DFT results

tetragonal RuCoCuAl [P4mm]
functional: MACE-MPA-0 (machine-learned potential)
atomic volume: 12.5 Å³ per atom

perovskite LuNiO3 [Pnma]
functional: PBEsol
atomic volume: 10.0 Å³ per atom
measured: LuNiO3 (P21/c): volume 10.31 Å³/atom (diffraction)

monoclinic Cr2TiTe2Se2 [Cm], under uniaxial strain of -1.5% in the [100] direction
functional: PBEsol
atomic volume: 20.8 Å³ per atom

Ni12MgSi3 [P4/mmm]
functional: SevenNet-0 (machine-learned potential)
atomic volume: 11.0 Å³ per atom